Simulation summary

Compound	Space group	Case	Theory	Result	experiment
CdMg3Se2Te2	R3m	2 GPa	DFT-r2SCAN	unit-cell parameter a 4.354 Å; c lattice constant 42.65 Å; ρ 4.257 g/cm3; mean nearest-neighbour distance 2.618 Å; ⟨d_NN⟩ (Mg site, 4-fold coordination) 2.663 Å	-
As2B5N3	Cm	(001) biaxial strain, ε = -1%	DFT-r2SCAN	unit-cell parameter a 9.458 Å; length of lattice vector b 2.878 Å; c lattice constant 7.165 Å; ρ 4.780 g/cm3; mean nearest-neighbour distance 1.669 Å; smallest first-neighbour distance of arsenic 1.948 Å	-
Co3V	P6_3/mmc	(0001) biaxial strain, ε = +1.5%	DFT-r2SCAN	unit-cell parameter a 4.997 Å; c lattice constant 11.91 Å; ρ 8.806 g/cm3; mean nearest-neighbour distance 2.434 Å; smallest first-neighbour distance of vanadium 2.425 Å; longest center-to-vertex distance in the V coordination polyhedron 2.506 Å	unstrained Co3V (P63/mmc): a = 5.032, c = 12.27 Å (diffraction)
GeO5Sc2	C2/c	-2% axial strain in the [010] direction	DFT-r2SCAN	unit-cell parameter a 10.99 Å; length of lattice vector b 10.28 Å; c lattice constant 10.71 Å; ρ 3.999 g/cm3; mean nearest-neighbour distance 1.863 Å; smallest first-neighbour distance of scandium 2.027 Å	-
paramontroseite VO2	Pnma	-1.6% biaxial strain in the (010) plane	DFT-r2SCAN	unit-cell parameter a 9.133 Å; length of lattice vector b 2.844 Å; c lattice constant 4.731 Å; ρ 4.483 g/cm3; mean nearest-neighbour distance 1.835 Å; smallest first-neighbour distance of oxygen 1.819 Å	VO2 (Pnma): a = 9.446 Å (quoted from Muller and Joubert, on the paper's own axes); unstrained VO2 (paramontroseite, orthorhombic, Pnma): density 4 g/cm³
Sc2Te3	Fddd	-	DFT-HSE06	unit-cell parameter a 8.304 Å; length of lattice vector b 11.71 Å; c lattice constant 24.78 Å; ρ 5.212 g/cm3; mean nearest-neighbour distance 2.903 Å; smallest first-neighbour distance of tellurium 2.900 Å	a = 8.222, b = 11.629, c = 24.608 Å (298 K, diffraction, on the paper's own axes); Sc2Te3 (hexagonal): density 5.29 g/cm³ (298 K)
TiMo5Ir2	P-4m2	-	DFT-r2SCAN	unit-cell parameter a 4.986 Å; c lattice constant 4.946 Å; ρ 12.32 g/cm3; mean nearest-neighbour distance 2.538 Å; smallest first-neighbour distance of molybdenum 2.473 Å; longest center-to-vertex distance in the Mo coordination polyhedron 3.084 Å	-
PdTa6V2	Immm	-	DFT-r2SCAN	unit-cell parameter a 3.294 Å; length of lattice vector b 9.474 Å; c lattice constant 9.603 Å; ρ 14.34 g/cm3; mean nearest-neighbour distance 2.749 Å	-
MgSe4Te2Zn5	P31m	-	DFT-HSE06	unit-cell parameter a 7.204 Å; c lattice constant 6.825 Å; ρ 4.992 g/cm3; mean nearest-neighbour distance 2.509 Å	-
CaI6RbSb	P312	-	DFT-HSE06	unit-cell parameter a 7.960 Å; c lattice constant 8.165 Å; ρ 3.739 g/cm3; mean nearest-neighbour distance 3.118 Å	-
Hg2Zn2SeTe3	P3m1	-	DFT-r2SCAN	unit-cell parameter a 4.405 Å; c lattice constant 14.56 Å; ρ 6.744 g/cm3; mean nearest-neighbour distance 2.664 Å	-
B2O6PbSr	R-3	-	DFT-r2SCAN	unit-cell parameter a 5.043 Å; c lattice constant 17.29 Å; ρ 5.397 g/cm3; mean nearest-neighbour distance 1.573 Å	-
CaNb2O6Sr	Pmn2_1	-	DFT-r2SCAN	unit-cell parameter a 7.980 Å; length of lattice vector b 5.670 Å; c lattice constant 5.616 Å; ρ 5.353 g/cm3; mean nearest-neighbour distance 2.123 Å; smallest first-neighbour distance of strontium 2.546 Å	-
Mg2Si	Fm-3m	-	DFT-r2SCAN	unit-cell parameter a 6.328 Å; ρ 2.010 g/cm3; mean nearest-neighbour distance 2.740 Å; smallest first-neighbour distance of silicon 2.740 Å; longest center-to-vertex distance in the Si coordination polyhedron 2.740 Å	a = 6.35 Å (β (antifluorite), precipitate in Al alloy matrix), density 1.94 g/cm³ (300 K)
Pt3S3SeTe4Ti	Cm	(100) biaxial strain, ε = +1.6%	r2SCAN+D3(BJ)	unit-cell parameter a 23.10 Å; length of lattice vector b 3.804 Å; c lattice constant 6.421 Å; ρ 7.899 g/cm3; mean nearest-neighbour distance 2.507 Å; smallest first-neighbour distance of sulfur 2.368 Å	-
F3PTe	Pmn2_1	8 GPa	HSE06+D3	unit-cell parameter a 6.343 Å; length of lattice vector b 5.917 Å; c lattice constant 4.291 Å; ρ 4.445 g/cm3; mean nearest-neighbour distance 1.677 Å; avg. 1NN shell distance (Te site) 2.215 Å	-
Bi2Te3	R-3m	at 1 GPa	DFT-r2SCAN	unit-cell parameter a 4.408 Å; c lattice constant 29.33 Å; ρ 8.081 g/cm3; mean nearest-neighbour distance 3.134 Å; smallest first-neighbour distance of bismuth 3.107 Å; longest center-to-vertex distance in the Bi coordination polyhedron 3.360 Å	Bi2Te3 (rhombohedral alpha, R-3m) at ambient pressure: a = 4.383 Å (hexagonal setting); Bi2Te3 (rhombohedral, R-3m) at ambient pressure: density 7.7 g/cm³ (293 K)
W2Zr3	I4/mmm	+1.6% axial strain in the [001] direction	DFT-r2SCAN	unit-cell parameter a 3.367 Å; c lattice constant 17.55 Å; ρ 10.70 g/cm3; mean nearest-neighbour distance 2.853 Å; smallest first-neighbour distance of tungsten 2.828 Å; longest center-to-vertex distance in the W coordination polyhedron 2.954 Å	-
C2H4N2O2	P2_1/c	-	HSE06+D3	unit-cell parameter a 3.501 Å; length of lattice vector b 6.153 Å; c lattice constant 8.867 Å; ρ 1.655 g/cm3; mean nearest-neighbour distance 1.100 Å; conventional unit-cell parameter β 112.3 degrees	a = 3.493, b = 6.195, c = 8.952 Å (single crystal, 100 K, single-crystal X-ray diffraction, on the paper's own axes)
ZnCdHg4S2Se4	Cm	-	DFT-r2SCAN	unit-cell parameter a 7.337 Å; length of lattice vector b 12.75 Å; c lattice constant 6.931 Å; ρ 6.965 g/cm3; mean nearest-neighbour distance 2.512 Å; conventional unit-cell parameter β 90.14 degrees	-
anti-ThCr2Si2-type BiGd2O2	-	(001) biaxial strain, ε = -2%	DFT-PBEsol	unit-cell parameter a 3.793 Å; c lattice constant 13.68 Å; ρ 9.373 g/cm3; mean nearest-neighbour distance 2.483 Å; smallest first-neighbour distance of oxygen 2.228 Å; longest center-to-vertex distance in the O coordination polyhedron 2.228 Å	unstrained BiGd2O2 (I4/mmm): a = 3.918 Å (powder)
TaW3	Immm	-1.5% biaxial strain in the (100) plane	DFT-r2SCAN	unit-cell parameter a 3.237 Å; length of lattice vector b 4.452 Å; c lattice constant 8.930 Å; ρ 18.90 g/cm3; mean nearest-neighbour distance 2.739 Å; smallest first-neighbour distance of tungsten 2.735 Å	-
O3S	P2_1/c	-	r2SCAN+D3(BJ)	unit-cell parameter a 6.034 Å; length of lattice vector b 4.036 Å; c lattice constant 8.819 Å; ρ 2.631 g/cm3; mean nearest-neighbour distance 1.458 Å; conventional unit-cell parameter β 109.8 degrees	a = 6.2, b = 4.06, c = 9.31 Å (X-ray diffraction, on the paper's own axes), density 2.42 g/cm³ (asbestos-like form)
TiMo5	Cmmm	-	DFT-r2SCAN	unit-cell parameter a 4.446 Å; length of lattice vector b 9.468 Å; c lattice constant 4.446 Å; ρ 9.362 g/cm3; mean nearest-neighbour distance 2.709 Å	-
BeCdP4SiSn	I-4	-	DFT-HSE06	unit-cell parameter a 5.458 Å; c lattice constant 11.08 Å; ρ 3.945 g/cm3; mean nearest-neighbour distance 2.311 Å	-
Zn3CuS4	P-43m	+1% uniaxial strain along [111]	DFT-r2SCAN	unit-cell parameter a 5.343 Å; ρ 4.224 g/cm3; mean nearest-neighbour distance 2.296 Å; smallest first-neighbour distance of sulfur 2.278 Å; longest center-to-vertex distance in the S coordination polyhedron 2.329 Å; mean transverse strain ε_trans -0.295 %	-
Al2BaO6Zr	P4/mmm	20 GPa	DFT-r2SCAN	unit-cell parameter a 3.648 Å; c lattice constant 7.254 Å; ρ 6.512 g/cm3; mean nearest-neighbour distance 1.950 Å; smallest first-neighbour distance of zirconium 2.399 Å; longest center-to-vertex distance in the Zr coordination polyhedron 2.579 Å	-
C16H28N2O2Zn	C2	-	HSE06+D3	unit-cell parameter a 21.29 Å; length of lattice vector b 5.634 Å; c lattice constant 17.44 Å; ρ 1.365 g/cm3; mean nearest-neighbour distance 1.141 Å; conventional unit-cell parameter β 126.5 degrees	a = 21.57, b = 5.671, c = 17.928 Å (single crystal, 110 K, single-crystal X-ray diffraction, on the paper's own axes)
Ba2In4IrPt	Amm2	+2% axial strain in the [010] direction	DFT-r2SCAN	unit-cell parameter a 8.006 Å; length of lattice vector b 4.606 Å; ρ 8.707 g/cm3; mean nearest-neighbour distance 2.878 Å; longest center-to-vertex distance in the Ba coordination polyhedron 3.767 Å; mean transverse strain ε_trans -0.861 %	-
CuK2	P6/mmm	-	DFT-r2SCAN	unit-cell parameter a 5.747 Å; c lattice constant 3.767 Å; ρ 2.184 g/cm3; mean nearest-neighbour distance 3.468 Å	-
Ni2Sc7Te2	Imm2	-1.5% axial strain in the [100] direction	DFT-r2SCAN	unit-cell parameter a 3.616 Å; length of lattice vector b 14.40 Å; c lattice constant 9.044 Å; ρ 4.846 g/cm3; mean nearest-neighbour distance 2.705 Å; smallest first-neighbour distance of nickel 2.586 Å	-
WCo3	P-6m2	-	DFT-PBEsol	unit-cell parameter a 2.613 Å; c lattice constant 8.066 Å; ρ 12.55 g/cm3; mean nearest-neighbour distance 2.474 Å	-